Calculated properties

Formula  Symmetry  Functional  Calculated band-gap energy [eV]  measured
U2MnO6  Immm, no. 71  HSE06 hybrid DFT  2.59  -
Ca2OSe  Pmmn, no. 59  HSE06 hybrid DFT  3.20  -
GdSr7Ba15KAs16  P1, no. 1  r2SCANh  1.50  -
CsMgAs  P4/nmm  HSE06+D3  1.74  -
CdZnSeS  Pca21  HSE06 hybrid DFT  2.29  Cd0.5Zn0.5S0.5Se0.5 (wurtzite, P63mc): band gap = 2.45 eV (film, 300 K, optical transmission)
CuAgSb2Se4  P2_1/m, no. 11  HSE06 hybrid DFT  1.26  -
Ga4Zn2Se5S3  P2_1, no. 4  G0W0 with spin-orbit coupling  2.70  -
IrLa2O6  P2_1/c, no. 14  r2SCAN meta-GGA  0.85  -
Ir2OsTi2Ge2  I-42d, no. 122  DD-RSH-CAM with spin-orbit coupling  0.70  -
BiNaSiO5  Pna2_1, no. 33  HSE06 hybrid DFT  2.88  -
AlZnON  Pmc2_1, no. 26  HSE06 hybrid DFT  3.44  -
HfSc2Rb2O6  P6_3/mcm, no. 193  r2SCAN meta-GGA  4.63  -
CdLi2GeSeS3  Pmn2_1, no. 31  HSE06+D3  3.19  -
Nb2CrAsTe3  P2_1/m, no. 11  r2SCAN meta-GGA  0.00  -
TaNbS  P4/nmm  r2SCAN meta-GGA  0.00  -
MgAgTlNaSbSe4  R3m, no. 160  r2SCAN+rVV10  0.08  -